[HSEsol] Ga2AlP2Sb [I-4m2, No. 119], pressurized to 4.5 GPa: calculated direct gap Eg,dir = 1.285 eV
[MACE-MPA-0 (machine-learned potential)] HfTa2CN2 [I4mm]: c44 = 110.9 GPa, Voigt-Reuss-Hill Poisson ratio ν_VRH = 0.310, isotropic aggregate VP = 5.992 km/s, transverse sound velocity vt of the polycrystalline aggregate = 3.144 km/s, Debye temperature from elastic constants = 466.8 K
[DFT (PBEsol)] Sc2ZnO4 [R3m, No. 160]: calculated direct gap Eg,dir = 2.981 eV
[DFT (PBEsol)] Ba2AuSi [R3m]: c13 = 5.77 GPa, c33 = 28.03 GPa, c44 = 1.69 GPa, direction-averaged Drude plasma frequency = 2.571 eV, intraband plasma energy for polarisation parallel to the basal plane = 2.872 eV, bare c-axis plasma frequency ωp,c = 1.827 eV
[hybrid DFT (HSE06)] cinnabar-type HgSe: maximum phonon frequency at Γ (simulation cell) = 238.3 cm⁻¹
[r2SCAN+D3(BJ)] Na2PtI2Br4 [P-1, No. 2]: average distance from Br to the nearest atom = 2.499 Å
[PET-OMat-S (machine-learned potential)] CaLaAuCu [P3m1, No. 156] (remark: without LO-TO splitting): highest optical phonon frequency at Γ = 211 cm⁻¹
[DFT (r2SCAN)] HfVSi2O7 [C2] (remark: without LO-TO splitting): highest optical phonon frequency at Γ = 1191 cm⁻¹
[hybrid DFT (HSE06)] ZrNbSn [I4/mmm, No. 139], +1% (110) biaxial strain (remark: without LO-TO splitting): highest optical phonon frequency at Γ = 236 cm⁻¹
[hybrid DFT (HSE06)] Ca2O2Cl3 [C2/m], -3% uniaxial strain along [100], other dimensions held: electronic density of states near the Fermi level (within about 0.2 eV) = 0.302 states/eV per atom
[N12] TaCuGaAl [Pmmm, No. 47]: E_f = -0.25 eV atom⁻¹
[PET-OMat-S (machine-learned potential)] Hf2TiAl [Fm-3m, No. 225]: lowest zone-centre optic mode frequency (negative when imaginary) = 105.3 cm⁻¹
[Stillinger-Weber (force field)] CdHgZn2S4 [Cm], -0.75% uniaxial strain along [010]: total energy per atom referenced to zero strain = 0.393 meV atom⁻¹, uniaxial stress σ (positive in tension) = -0.734 GPa
[MACE-MPA-0 (machine-learned potential)] Li2TaNbO6 [P1, No. 1]: transverse sound velocity vt of the polycrystalline aggregate = 2.607 km/s, Debye temperature from elastic constants = 369.7 K
[hybrid DFT (HSE06)] Li2Na2HfTe4 [C222, No. 21]: average electron effective mass = 1.21 m0
[r2SCAN+D3(BJ)] GaBNAs [P-6m2, No. 187], pressurized to 2 GPa (remark: doubtful: two programs disagree under rev-vdW-DF2): unit-cell edge length c = 6.548 Å
[DFT (PBEsol)] LiNbRhGa [F-43m] (remark: without LO-TO splitting): highest optical phonon frequency at Γ = 438 cm⁻¹
[r2SCAN+D3(BJ)] ScSbSeTe2 [C2/m, No. 12]: lowest zone-centre optic mode frequency (negative when imaginary) = 40.45 cm⁻¹
[PET-OMAD-S (machine-learned potential)] LaZrSi [P4/nmm]: c44 = 24.95 GPa, Voigt-Reuss-Hill Poisson ratio ν_VRH = 0.268, isotropic aggregate VP = 4.476 km/s, transverse sound velocity vt of the polycrystalline aggregate = 2.522 km/s, Debye temperature from elastic constants = 289.1 K
[DFT (r2SCAN)] AgBiSnS4 [Imma, No. 74]: a = 7.762 Å, lattice parameter b = 7.937 Å, unit-cell edge length c = 11.19 Å, density = 5.431 g/cm^3, average nearest-neighbour interatomic distance = 2.589 Å
[hybrid DFT (HSE06)] chalcopyrite AgAlSe2, +2% strain applied along the [001] axis: V/N = 24.8 Å^3/atom [experimental value: unstrained AgAlSe2 (I-42d): volume = 23.83 Å³/atom (diffraction)]
[ωB97X] Kr [P6_3/mmc, No. 194], pressurized to 3 GPa: calculated band gap = 13.34 eV [experimental value: Kr (solid, Fm-3m) at ambient pressure: band gap = 11.7 eV (20 K, optical absorption)]
[DFT (LDA)] CdSc2Ag [P4/mmm], on the lattice of CdY2Ag: electronic density of states near the Fermi level (within about 0.2 eV) = 1.105 states/eV per atom, ⟨vF⟩ = 2.677 10⁵ m/s
[DFT (r2SCAN)] CaYRu2Si2 [P4mm]: electrical resistivity at 300 K = 43.3 uOhm cm
[WC+SOC] AlB3P2As2 [P3m1, No. 156], (0001) biaxial strain, ε∥ = +2%, ε⊥ = 0: electronic density of states near the Fermi level (within about 0.2 eV) = 0.103 states/eV per atom
[DFT (r2SCAN)] Ga3AlPAs3 [Pmm2, No. 25]: V/N = 22.2 Å^3/atom
[DFT (PBEsol)] CrNi5 [P4/mmm, No. 123]: E_f = 0.01 eV atom⁻¹
[MACE-MPA-0 (machine-learned potential)] Ir2CuZn [P4mm, No. 99]: V/N = 13.7 Å^3/atom
[DFT (LDA)] Ti3In [I4/mmm, No. 139], +1% strain applied along the [001] axis (remark: without LO-TO splitting): highest optical phonon frequency at Γ = 270 cm⁻¹
[DFT (PBEsol)] In2Al2PAs3 [R3m, No. 160]: calculated direct gap Eg,dir = 0.483 eV
[PET-OMat-S (machine-learned potential)] SrIr3B2 [P6/mmm, No. 191], in the BaIr3B2 lattice: lowest zone-centre optic mode frequency (negative when imaginary) = 75.06 cm⁻¹
[PET-OMAD-S+D3(BJ) (machine-learned potential)] MgZn2O3 [P3m1, No. 156], pressurized to 20 GPa: V/N = 10.4 Å^3/atom